DFT results

Formula; Symmetry; Case; Functional; Remark; Result; experimental value
Co₃Mn₅; Cmmm; (100)-oriented surface; DFT-r2SCAN; -; surface energy γ 2.31 J/m²; -
Y6As5Te; C2/m; -; DFT-r2SCAN; -; magnetic moment per atom 0.00 Bohr magnetons per atom; -
NiTaV; Amm2; -; DFT-r2SCAN; -; theoretical band gap 0.00 eV; -
MgFeCrO4; Imma; -; r2SCAN+U+rVV10; -; "shear modulus 74 GPa; Young's modulus E 196 GPa"; -
C₂NbU; R3̄m; compare: elements; RPBE; -; "V_RPBE 13.13 Å^3/atom; energy of formation E_f at the RPBE level -0.433 eV atom⁻¹; maximum atomic moment m_max at the RPBE level 0.48 Bohr magnetons"; -
ClH₂O₂Y; P2₁/m; -; diffusion Monte Carlo on cohesion (with LDA's fixed nodes, against r2SCAN+rVV10); -; ΔE_coh (DMC − DFT) -0.03 eV atom⁻¹; -
RhRu₇; P6̄m2; -; DFT-r2SCAN; -; mean atomic volume 13.5 Å^3/atom; -
α-LiMgP; -; -; r2SCAN+rVV10; -; theoretical band gap 1.85 eV; band gap 2.3 eV (cubic MgAgAs type (C1b, half-Heusler), powder, 300 K, UV-Vis diffuse reflectance)
Na2Ni7O14; P-1; -; r2SCAN+U; -; "site magnetic moment (max.) 0.93 Bohr magnetons; μ0M 0.00 T; energy gain of the FM state over the most stable alternative spin configuration -5 meV per magnetic atom"; -
Cl₂Hf₃Nd₂O₈; Pbcn; -; DFT-HSE06; 4f levels left out; theoretical band gap 6.19 eV; -
cubic K3Sb; Fm-3m; -; diffusion Monte Carlo on cohesion (with LDA's fixed nodes); -; DMC cohesive energy 1.88 eV atom⁻¹; -
rhombohedral arsenic tritelluride; -; -; r2SCAN+rVV10; -; magnetic moment per atom 0.00 Bohr magnetons per atom; -